Computed values

N12 run on KTlBr₂ [R-3m] finished: theoretical smallest direct gap = 3.322 eV
DFT (PBEsol) run on UCu₂P₂ [P-3m1], +2.25% equibiaxial strain in (10-10), other strain components zero finished: spin polarisation near the Fermi level = 99.55 %, mean in-plane stress, positive in tension = 6.511 GPa
DFT (PBEsol) run on SrRuFeO₆ [P-31m] (remark: not the ground state) finished: volume = 13 Å³/atom
PET-OMat-S (machine-learned potential) run on NbMnFe [Imma] finished: volume = 13 Å³/atom
rev-vdW-DF2+SOC run on L10 NiFe [P4/mmm], strained +3.38% in shear between [100] and [001] finished: net magnetic moment = 1.6 μB/atom; vs experiment: unstrained Fe0.5Ni0.5 (alloy, Fm-3m): saturation moment per atom = 1.69 μB (experimental value quoted from Swartzendruber et al.)
OFR2 run on Co4CuIn3 [P4/mmm] (remark: doubtful: it includes the strain energy of another functional's geometry) finished: formation energy = 0.2 eV/atom
r2SCAN meta-GGA run on Ti₅WCu₄ [P4/mmm] finished: net magnetic moment = 0.3 μB/atom
r2SCAN meta-GGA run on Al₄GaP₅ [I-4] finished: volume = 20 Å³/atom
HSE06 hybrid DFT run on rubidium manganese trichloride [P4/mbm], 120° spin spiral finished: net magnetic moment = 0.0 μB/atom
rev-vdW-DF2 run on W4SeTe7 [Pm], +2.4% uniaxial strain along [100], other dimensions held (remark: doubtful: two programs disagree under rev-vdW-DF2) finished: energy relative to the unstrained cell = 5.785 meV/atom
r2SCAN meta-GGA run on Cu₃AgCd₂Si₂O₄Te₄ [C2] finished: theoretical smallest direct gap = 0.997 eV
DFT (PBEsol) run on CoPdO₃ [R3c] finished: density of states within about 0.2 eV of the Fermi level = 0.682 states/eV per atom
DFT-LDA run on B₅AlN₄As₂ [R3] finished: theoretical smallest direct gap = 1.918 eV
r2SCAN meta-GGA run on orthorhombic TiNiSi [Pnma], -1% uniaxial strain along [100] finished: density of states within about 0.4 eV of the Fermi level = 0.480 states/eV per atom, energy relative to the unstrained cell = 1.094 meV/atom, uniaxial stress, positive in tension = -2.520 GPa
r2SCAN meta-GGA run on MgZn5S3Te3 [P3m1] finished: formation energy = -0.8 eV/atom
r2SCAN meta-GGA run on SnSi3O8 [C2], +1.5% biaxial strain in the (001) plane finished: energy relative to the unstrained cell = 0.055 meV/atom, mean in-plane stress, positive in tension = 0.502 GPa
PET-OMat-S (machine-learned potential) run on La₄Co₄AlGa [C2] (remark: without LO-TO splitting) finished: highest zone-center phonon frequency = 282 cm-1
HISS+SOC run on ScPt₅Sb [P4/mmm], +1.2% uniaxial deformation along [100] finished: density of states within about 0.2 eV of the Fermi level = 0.092 states/eV per atom, energy relative to the unstrained cell = 1.261 meV/atom, uniaxial stress, positive in tension = 2.028 GPa
HSE06 hybrid DFT run on Cs₂LuScSe₄ [R-3m] finished: bulk modulus = 39 GPa
MACE-MPA-0 (machine-learned potential) run on MgCdGe2O4 [Pmm2] finished: volume = 15 Å³/atom
r2SCAN meta-GGA run on Mg₂AgCl₅ [Cmcm] (remark: doubtful) finished: hole mass (harmonic mean over directions) = 7.787 m_e
rSCAN run on RuCu3Al8 [C222] (remark: doubtful: it includes the strain energy of another functional's geometry) finished: formation energy = -0.2 eV/atom
rSCAN run on TaPdAg [I4mm] finished: volume = 16 Å³/atom
PET-OMAD-S (machine-learned potential) run on Zr₃AlSe [Cmcm] (remark: without LO-TO splitting) finished: highest zone-center phonon frequency = 352 cm-1